trigonal MoTe₈TiW₂ (P3m1, No. 156) by LDA (VWN) => average DOS within approximately ±0.4 eV of the Fermi level 0.295 states/eV per atom
orthorhombic O₃Y₂ (Pbcn, No. 60), at 5 GPa by DD-r2SCANH => computed smallest direct gap 7.167 eV [measured: O3Y2 (Ia-3) at ambient pressure: band gap = 5.6 eV (approximate)]
beta-Lu₂O₇Si₂ by vdW-DF => V/N 13.2 Å³/atom [measured: volume = 12.51 Å³/atom (293 K, diffraction)]
monoclinic LiO (C2/m, No. 12), -2.4% uniaxial strain along [010] by PBEsol => strain energy per atom 1.678 meV per atom, uniaxial tensile stress (negative in compression) -2.179 GPa
Hf2AlN MAX phase (P63/mmc) by LDA => average DOS within approximately ±0.2 eV of the Fermi level 0.341 states/eV per atom
tetragonal BeHg₄Te₅ (I4̄, No. 82) by PBEsol => V/N 31.4 Å³/atom
rhombohedral AlPtSr₂ (R3m, No. 160), +1% uniaxial strain along [11-20] by r2SCAN+SOC => average DOS within approximately ±0.2 eV of the Fermi level 0.776 states/eV per atom, mean Fermi speed 4.222 10⁵ m/s
tetragonal Rb₂Te (P4/nmm, No. 129) by DD-r2SCANH => computed smallest direct gap 3.289 eV
cubic AlCuPtTi (F4̄3m, No. 216) by MACE-MPA-0 (machine-learned potential) => V/N 14.6 Å³/atom
trigonal ClCoO₆Sr (P312, No. 149) by LDA+U (remark: without LO-TO splitting) => highest phonon wavenumber at q = 0 (without LO–TO splitting) 758 cm-1
cubic MgPZr₃ (Pm3̄m, No. 221) by HSE06 => lowest optical phonon frequency at Γ (imaginary shown as negative) 64.97 cm-1
tetragonal CuHfNb (P4/nmm, No. 129) by r2SCAN => V/N 17.1 Å³/atom
tetragonal Ga₄SSb₂Sn (I4̄2m, No. 121) by TASK => computed bandgap 0.70 eV
orthorhombic Mg₄NiRh (Cmmm, No. 65) by LDA => V/N 16.2 Å³/atom
rhombohedral H₄La₂S (R3̄m, No. 166) by r2SCAN+SOC => V/N 14.7 Å³/atom
La2CoGa (R3m) by PBEsol (remark: doubtful: the average over energy may be far from the value at the Fermi level itself, and can even change the other way) => average DOS within approximately ±0.2 eV of the Fermi level 0.748 states/eV per atom
cubic AlMg₃ (Pm3̄m, No. 221) by r2SCAN (remark: doubtful) => mean Fermi speed 10.36 10⁵ m/s
Ba2GeSe4 (Ama2) by r2SCAN => a-axis length 10.71 angstrom, b-axis length 11.07 angstrom, lattice constant c 7.770 angstrom, density 4.780 g/cm3, mean nearest-neighbour (NN) spacing 2.594 angstrom, distance from barium to the closest atom in its first coordination shell 3.134 angstrom
orthorhombic AlYZn₂ (Amm2, No. 38) by r2SCAN+SOC => V/N 18.5 Å³/atom
VNbCN (I41md) by HSE06 => computed bandgap 0.00 eV
alpha-Zr (P6₃/mmc, No. 194) by TM => V/N 23.1 Å³/atom [measured: volume = 23.28 Å³/atom (diffraction)]
tetragonal Ag₃CaGe (P4mm, No. 99) by HSE06 => formation energy from the elements -0.17 eV atom⁻¹
Cd3Zn2Se2S2Te (Imm2) by optPBE-vdW => CBM effective mass 0.07 m_0
tetragonal Cu₂S₄SiSr (I4̄2m, No. 121), +3.6% biaxial strain in the (001) plane by r2SCAN => V/N 20.0 Å³/atom